r2SCAN meta-GGA run on ZnCoZr (Cmcm), -1.6% uniaxial deformation along [001] finished: density of states within about 0.2 eV of the Fermi level = 0.543 states/eV per atom, energy relative to the unstrained cell = 1.947 meV/atom, uniaxial stress, positive in tension = -2.648 GPa
r2SCAN+D3(BJ) run on Hf3Te2 (I4/mmm), +3% uniaxial strain along [100] finished: volume = 25 Å³/atom
r2SCAN meta-GGA run on IrPbKH6 (F-43m) finished: electron effective mass = 0.54 m_e
DFT-LDA run on Zn4Hg3Se7 (R3) (remark: doubtful: it includes the strain energy of another functional's geometry) finished: formation energy = -0.4 eV/atom
HSE06 hybrid DFT run on SrCaSb4 (P-1), +0.5% biaxial strain in the (001) plane finished: volume = 31 Å³/atom
r2SCAN+D3(BJ) run on Al2Te5 (Cmc2_1), under biaxial strain of +1% in the (001) plane finished: volume = 33 Å³/atom
r2SCAN meta-GGA run on Cu8Ru (I4/mmm), at 6 gigapascals finished: change in volume = -3.099 %
r2SCAN meta-GGA run on As2O3 (P31c), at 10 GPa finished: lattice constant a = 7.171 Å, lattice constant c = 5.360 Å, density = 5.505 g/cm³, change in volume = -22.69 % [observed: As2O3 (phase not stated) at ambient pressure: density 3.865 g/cm³ (289 K, specific gravity 60/60 F)]
r2SCAN meta-GGA run on Zn5AgSi (P4/mmm) finished: volume = 16 Å³/atom
r2SCAN meta-GGA run on Al2PAs (P3m1), under biaxial strain of +2.4% in the (0001) plane finished: lowest optical phonon at the zone centre (negative if imaginary) = 95.86 cm⁻¹, mean lattice thermal conductivity at 300 K = 52.80 W/(m K), lattice thermal conductivity across the c axis at 300 K = 58.34 W/(m K), lattice thermal conductivity along the c axis at 300 K = 41.70 W/(m K), mean lattice thermal conductivity at 300 K with a single isotope of each element = 52.80 W/(m K)
r2SCAN+D3(BJ) run on PtF2Br2 (Cmmm) finished: formation energy = -1.0 eV/atom
DFT-LDA run on Al3MoY2 (R-3m), at the lattice parameters of Sc2MoAl3 finished: density of states within about 0.2 eV of the Fermi level = 0.702 states/eV per atom
r2SCAN meta-GGA run on Cu2CdGeS2Te2 (Fmm2) (remark: doubtful: the gap is so narrow that the bands may be inverted) finished: hole mass (harmonic mean over directions) = 0.217 m_e
r2SCANh run on SiC (P4_2/mnm), under biaxial strain of +0.8% in the (001) plane finished: calculated band gap = 3.0 eV [observed: unstrained SiC (α, P63mc): band gap 3.03 eV (0 K)]
PET-OMat-S (machine-learned potential) run on AlIn5As2Sb4 (P3m1) finished: volume = 33 Å³/atom
GGA-PBEsol run on AlIn3As4 (Amm2) finished: volume = 27 Å³/atom
r2SCAN meta-GGA run on Al2CuRu (R3m), at the lattice parameters of AgCuAl2 finished: resistivity times mean free path, ρλ (along c) = 8.871 10⁻¹⁶ Ω m²
HSE06 hybrid DFT run on Ag3PS4 (P-43m) finished: lattice constant a = 5.620 Å, density = 4.518 g/cm³, mean distance to the nearest neighbour = 2.255 Å, shortest distance from Ag to its first shell of neighbours = 2.583 Å, longest distance from Ag to its first shell of neighbours = 2.583 Å
PET-OMat-S (machine-learned potential) run on Al2Pt3Mo (P4/mmm) finished: volume = 15 Å³/atom
rSCAN run on L21 AlCo2Nb, under biaxial strain of +0.8% in the (001) plane finished: density of states within about 0.2 eV of the Fermi level = 0.214 states/eV per atom, mean Fermi velocity = 4.446 10⁵ m/s, spin polarisation near the Fermi level = 99.98 %, largest spin moment on one atom = 1.175 μB [observed: unstrained AlCo2Nb (Fm-3m): ordered moment 0.67 μB (for Co)]
GGA-PBEsol run on Ba4Zn2SbAsBi2 (Cm) finished: shear modulus (Hill average) = 15.90 GPa, Young's modulus (Hill average) = 40.20 GPa, Poisson's ratio (Hill average) = 0.264, longitudinal speed of sound in a polycrystal = 2.859 km/s, transverse speed of sound in a polycrystal = 1.619 km/s, elastic Debye temperature = 163.2 K
r2SCAN meta-GGA run on Hg3MgTe4 (Amm2) (remark: doubtful: the gap is so narrow that the bands may be crossed or inverted) finished: calculated smallest direct gap = 0.124 eV
PET-OMAD-S (machine-learned potential) run on Ge2SnS2Se (Cm) finished: volume = 22 Å³/atom
r2SCAN+rVV10 run on CoMnS2 (P-4m2) finished: lattice constant a = 3.565 Å, lattice constant c = 5.033 Å, density = 4.620 g/cm³, mean distance to the nearest neighbour = 2.162 Å